- MgZn₂O₃ in P3m1, at 10 GPa: PET-OMAD-S+D3(BJ) (machine-learned potential) atomic volume 11 Å^3/atom
- wurtzite aluminium arsenide: GAM atomic volume 24 Å^3/atom [measured: AlAs (F-43m): volume = 22.67 Å³/atom (diffraction)]